{"formula": "LaFePdSb2 (lanthanum iron palladium antimonide)", "sg": "P4/nmm", "xc": "SevenNet-0 (machine-learned potential)", "formation energy [eV/atom]": -0.66}
{"formula": "La4Tl2O (lanthanum thallium oxide)", "sg": "I4/mmm", "xc": "HSE06", "formation energy [eV/atom]": -1.17}
{"formula": "Zr-Cu-Bi compound Zr6CuBi2", "sg": "P-62m", "xc": "r2SCAN", "formation energy [eV/atom]": -0.38}
{"formula": "V2CoNi2Si4 (vanadium cobalt nickel silicide)", "sg": "P3m1", "xc": "SCAN+rVV10", "formation energy [eV/atom]": -0.22}
{"formula": "HfSe2SnTe2", "sg": "P3m1", "xc": "HSE06+D3(BJ)", "remark": "doubtful: it includes the strain energy of another functional's geometry", "formation energy [eV/atom]": -0.73}
{"formula": "Ag2BeGeSe4", "sg": "Ama2", "xc": "r2SCAN", "remark": "doubtful: it includes the strain energy of another functional's geometry", "formation energy [eV/atom]": -0.28}
{"formula": "CaPt3B", "sg": "P4mm", "xc": "r2SCAN", "formation energy [eV/atom]": -0.78}
{"formula": "Mo-Ru-Co compound MoRu6Co", "sg": "Cmm2", "xc": "MS-B86bl", "remark": "doubtful: it includes the strain energy of another functional's geometry", "formation energy [eV/atom]": 0.05}
{"formula": "CdV2Se4 (cadmium vanadium selenide)", "sg": "C2/m", "xc": "TM", "remark": "doubtful: it includes the strain energy of another functional's geometry", "formation energy [eV/atom]": -0.66}
{"formula": "Ta-W-Nb compound Ta2W3Nb2", "sg": "R-3m", "xc": "PET-OMat-S (machine-learned potential)", "formation energy [eV/atom]": -0.04}
{"formula": "AlCo2Hf2InIr2", "sg": "P-4m2", "xc": "SCAN", "remark": "doubtful: it includes the strain energy of another functional's geometry", "formation energy [eV/atom]": -0.85}
{"formula": "Fe2InSi (iron indium silicide)", "sg": "P4/mmm", "case": "FM", "xc": "LDA", "remark": "doubtful: it includes the strain energy of another functional's geometry", "formation energy [eV/atom]": -0.18}
{"formula": "Ca-Pd-Mg compound CaPdMg6", "sg": "P4/mmm", "xc": "PBEsol", "formation energy [eV/atom]": -0.10}
{"formula": "Ti-Mn-Cu compound Ti4MnCu", "sg": "P4/mmm", "xc": "optB86b-vdW", "remark": "doubtful: it includes the strain energy of another functional's geometry", "formation energy [eV/atom]": -0.14}
{"formula": "Nb2MoWS8 (niobium molybdenum tungsten sulfide)", "sg": "Pmm2", "xc": "r2SCAN+rVV10", "remark": "doubtful: it includes the strain energy of another functional's geometry", "formation energy [eV/atom]": -1.14}
{"formula": "Hf3Sc2In3", "sg": "Immm", "xc": "MACE-MPA-0 (machine-learned potential)", "formation energy [eV/atom]": -0.17}
{"formula": "Li2InGaTe4 (lithium indium gallium telluride)", "sg": "I-42m", "xc": "PET-OMat-S (machine-learned potential)", "formation energy [eV/atom]": -0.63}
{"formula": "Mn-Ir-Sn compound MnIr2Sn4", "sg": "R-3m", "xc": "BEEF-vdW", "remark": "not the ground state", "formation energy [eV/atom]": -0.05}
{"formula": "Ti4NbN4 (titanium niobium nitride)", "sg": "I4/m", "xc": "rev-vdW-DF2", "formation energy [eV/atom]": -1.75}
{"formula": "SrVI4 (strontium vanadium iodide)", "sg": "P2/m", "xc": "r2SCAN+D3(BJ)", "formation energy [eV/atom]": -1.58}
{"formula": "Sc2FeGa4Ge2", "sg": "I4/mmm", "xc": "r2SCAN", "formation energy [eV/atom]": -0.44}
{"formula": "Cr-Fe-Ni-Pd compound Cr3Fe7Ni2Pd2", "sg": "P4mm", "xc": "SevenNet-0 (machine-learned potential)", "formation energy [eV/atom]": 0.03}
{"formula": "BaScAl2O6 (barium scandium aluminum oxide)", "sg": "R-3", "xc": "r2SCAN", "formation energy [eV/atom]": -3.11}
{"formula": "Ge2SnTe4", "sg": "C2/m", "xc": "PBEsol", "formation energy [eV/atom]": -0.09}
{"formula": "CuGaOS", "sg": "P21/c", "xc": "PBEsol", "formation energy [eV/atom]": -0.98}
{"formula": "Cu2CoSe3", "sg": "Pmmn", "xc": "LDA", "remark": "doubtful: it includes the strain energy of another functional's geometry", "formation energy [eV/atom]": -0.04}
{"formula": "CHf4N2", "sg": "P1", "case": "P1 ordering, 75% unlike pairs", "xc": "r2SCAN", "formation energy [eV/atom]": -1.41}
{"formula": "Al3Y3AgCuCd", "sg": "P-6", "xc": "r2SCAN", "formation energy [eV/atom]": -0.47}
{"formula": "TaTiWMo5", "sg": "I4mm", "xc": "HSE06", "formation energy [eV/atom]": -0.12}
{"formula": "CuHfLiSn4Ti", "sg": "Pmm2", "xc": "AM05", "remark": "doubtful: it includes the strain energy of another functional's geometry", "formation energy [eV/atom]": -0.23}
{"formula": "Ti-Ni compound TiNi3", "sg": "I4/mmm", "xc": "r2SCAN", "formation energy [eV/atom]": -0.41, "measured": "TiNi3 (P63/mmc): formation enthalpy = -175 kJ/mol (solution calorimetry in liquid Al)"}
{"formula": "Mg5PbSSe5", "sg": "R3", "xc": "PBEsol", "formation energy [eV/atom]": -1.06}